First-principles data

- rock-salt tin telluride [Fm-3m]: GGA-PBEsol shear modulus (VRH average) 30.82 GPa, E_VRH 75.95 GPa, Poisson's ratio from the Hill-averaged bulk and shear moduli 0.232, polycrystalline longitudinal sound velocity 3.664 km/s, transverse sound velocity v_t of the polycrystalline aggregate 2.165 km/s, elastic-constant Debye temperature T_D 227.1 K [measured: shear modulus = 20.8 GPa (isotropic average of measured elastic constants), Young's modulus = 51.2 GPa (ultrasonic pulse echo), Poisson's ratio = 0.267 (isotropic average of measured elastic constants), longitudinal speed of sound = 3250 m/s (ultrasonic pulse echo), transverse speed of sound = 1750 m/s (ultrasonic pulse echo), Debye temperature = 170.5 K (NaCl structure, from elastic constants, from room-temperature elastic constants)]
- SnO2 [P1]: PW91 cell volume per atom 26.6 Å³/atom [measured: SnO2 (P42/mnm): volume = 11.92 Å³/atom (diffraction)]
- monoclinic BiScTa2Se8 [P2]: PBE+D3(BJ) calculated direct band gap 0.498 eV
- trigonal platinum dibismuthide [P31m], under biaxial strain of -1.2% in the (0001) plane: GGA-PBEsol calculated bandgap energy 0.00 eV [measured: unstrained PtBi2 (trigonal layered, P31m): band gap = 0 eV (metallic, no gap)]